Simulation summary

We ran HSE06 on CaSnN2 (space group I-42d) (remark: doubtful) and found that its E_form is -0.39 eV/atom.
We ran PBEsol on chalcopyrite As2MgSi (space group I-42d, #122) and found that its cell volume per atom is 23.4 A^3/atom.
When B4Nb3Ti (space group Pmm2, #25) is calculated with HSE06 (remark: without LO-TO splitting), the highest optical phonon frequency at Γ is 677 cm^-1.
We ran HSE06 on Al3NO3 (space group R-3m, #166) and found that its calculated Eg is 5.86 eV.
When Ga4TeSeS2 (space group Cm) (+1% biaxial strain in the (100) plane) is calculated with PET-OMAD-S+D3(BJ) (machine-learned potential) (remark: without LO-TO splitting), the highest optical phonon frequency at Γ is 333 cm^-1.
We ran PBEsol on Ba2La2O2SSe2 (space group C2/m, #12) and found that its transverse sound velocity vt of the polycrystalline aggregate is 2.100 km/s and its ΘD (elastic) is 235.1 K.
In experiments on unstrained BaS3Ti (quasi-1D hexagonal, P63cm), the band gap is 0.28 eV (optical absorption). We ran r2SCAN+SOC on BaS3Ti (space group C2/m, #12) (constrained to the BaHfS3 lattice) and found that its calculated min. direct gap is 0.285 eV.
We ran RPA@r2SCAN on NaLi2F3 (space group I4/mmm) and found that its E_form is -2.98 eV/atom.
When 1T-SiTe2 (constrained to the AsTe2 lattice) is calculated with r²SCAN, the average nearest-neighbour interatomic distance is 2.866 Å and the average of the 6 shortest interatomic distances from the Si site is 2.866 Å.
When BaSrNb2O6 (space group Fm-3m) (at 5 GPa) is calculated with r²SCAN, the cell volume per atom is 13.1 A^3/atom.
When AsF6O2P (space group P-1, #2) (at 4 gigapascals) is calculated with rVV10, the calculated min. direct gap is 4.233 eV.
When Mo2O8Zr (space group C2/c, #15) (-2.4% strain along [010], no Poisson relaxation) is calculated with r²SCAN, the calculated Eg is 3.33 eV.
We ran r²SCAN on Cd3HgTe4 (space group P3m1) (remark: without LO-TO splitting) and found that its highest optical phonon frequency at Γ is 154 cm^-1.
We ran PBEsol on CoFeNiPt (space group Pmmm, #47) and found that its cell volume per atom is 11.9 A^3/atom.
When GaMo (space group Cmcm, #63) is calculated with PBEsol, the wavenumber of the lowest-lying optical phonon at the Brillouin zone centre (negative if imaginary) is 57.23 cm^-1.
We ran r2SCAN+D3(BJ) on In4S3Se (space group Cm, #8) ((100) in-plane biaxial strain of -0.5%) and found that its wavenumber of the lowest-lying optical phonon at the Brillouin zone centre (negative if imaginary) is 45.75 cm^-1.